3C-carborundum, substitutional indium impurity at the silicon site, sublattice concentration 1/27; PBE0 (remark: doubtful); net spin moment of the cell 0.250 μB; largest spin moment on one atom 0.023 μB
AlIn3As4 in Pmm2, neutral antisite aluminum on the indium sublattice (site 1 of 2), 32-site supercell; DFT-PBE; mean outward shift of the defect site's first shell of neighbours -0.144 Å; largest shift of a host atom 0.146 Å
rock-salt YbS in Fm-3m; DFT-PBE (remark: doubtful); volume 22 Å³ per atom [experiment: volume 22.87 Å³/atom (diffraction)]
(100)-oriented η2-CuAl surface, t_film = 18.7 Å; PET-OMAD-S (machine-learned potential); surface energy 1.4 J/m²
Zr3Se4Te2 in P3m1, neutral fluorine in an interstitial position, 36-site supercell; DFT (LDA); density of states within about 0.4 eV of the Fermi level 0.228 states/eV per atom
NiCoSi2 in P21; DFT-PBEsol; energy of formation -0.6 eV per atom
Ba3N in P63/mcm, substitutional lanthanum impurity at the barium site, sublattice concentration 1/18; AM05 (remark: doubtful: it includes the strain energy of another functional's geometry); substitution energy -0.4 eV
SnGe2SeTe2 in P3m1, neutral Ge vacancy (6-fold site), 24-atom cell; DFT (LDA); computed widest gap near the Fermi level 0.434 eV; computed gap between filled and empty levels 0.000 eV
body-centered tetragonal indium metal; DFT-PBEsol; density of states within about 0.4 eV of the Fermi level 0.424 states/eV per atom
LiNa3H4 in Pm-3m; PET-OMAD-S (machine-learned potential) (remark: doubtful: the cell and its end members may not have kept one structure); energy of mixing from LiH and NaH in the Fm-3m structure 42.51 meV/atom
SrTiO3 in R3m, Bi substituting for Ti, 1 in 7; DFT-HSE06; computed widest gap near the Fermi level 1.590 eV; computed gap between filled and empty levels 1.108 eV; net spin moment of the cell 1 μB; largest spin moment on one atom 0.136 μB [experiment: undoped SrTiO3 (perovskite): band gap 3.2 eV (indirect, approximate)]
Cu2CdMgO4 in Pm; DFT-HSE06; net moment 0.2 μB per atom